First-principles data

| Formula | Space group | Functional | Volume [Å³ per atom] | measured |
|---|---|---|---|---|
| HfSiO4 | I-4m2, #119 | SevenNet-l3i5 (machine-learned potential) | 11.5 | HfSiO4 (I41/amd): volume 10.73 Å³/atom (diffraction) |